Simulation summary

GFN1-xTB (tight binding) run on Ti (space group Fm-3m) finished: V/N = 18 Å³/atom [experiment: Ti (P63/mmc): volume = 17.64 Å³/atom (diffraction)]
LDA run on Ta3Co2Cu (space group P4/mmm) finished: V/N = 14 Å³/atom
rev-vdW-DF2 run on GeTi4S7Se3 (space group P3m1) finished: V/N = 20 Å³/atom
PET-MAD-S 1.6 (machine-learned potential) run on Sn2GeSeTe2 (space group P3m1) finished: V/N = 30 Å³/atom
HSE06 run on B2 TiRu (space group Pm-3m), -1.5% uniaxial strain along [111] finished: V/N = 14 Å³/atom [experiment: unstrained TiRu (Pm-3m): volume = 14.47 Å³/atom (diffraction)]
PET-MAD-S 1.6 (machine-learned potential) run on Pd2Au5AgHg (space group P1) finished: V/N = 17 Å³/atom
PET-OMat-S (machine-learned potential) run on Mo2S3 (space group P2_1/m), uniaxially strained by +1% along [010] finished: V/N = 17 Å³/atom [experiment: unstrained Mo2S3 (P21/m): volume = 16.48 Å³/atom (diffraction)]
MACE-MPA-0 (machine-learned potential) run on Pb3Zn2Se2Te3 (space group Immm) finished: V/N = 29 Å³/atom
r²SCAN+rVV10 run on HgSnSeTe (space group P6_3mc), at 4.5 GPa finished: V/N = 29 Å³/atom
LDA+U run on Cs2UO2Cl4 (space group C2/m), +1.5% biaxial strain in the (001) plane finished: V/N = 27 Å³/atom [experiment: unstrained Cs2UO2Cl4 (C2/m): volume = 28.58 Å³/atom (100 K, diffraction)]
HSE06 run on Rb2MgHgF6 (space group Fm-3m) finished: V/N = 16 Å³/atom
r2SCAN run on B4 ZnO, (10-10) plane strained biaxially by -2.4% finished: V/N = 12 Å³/atom [experiment: unstrained ZnO (P63mc): volume = 11.90 Å³/atom (293 K, diffraction)]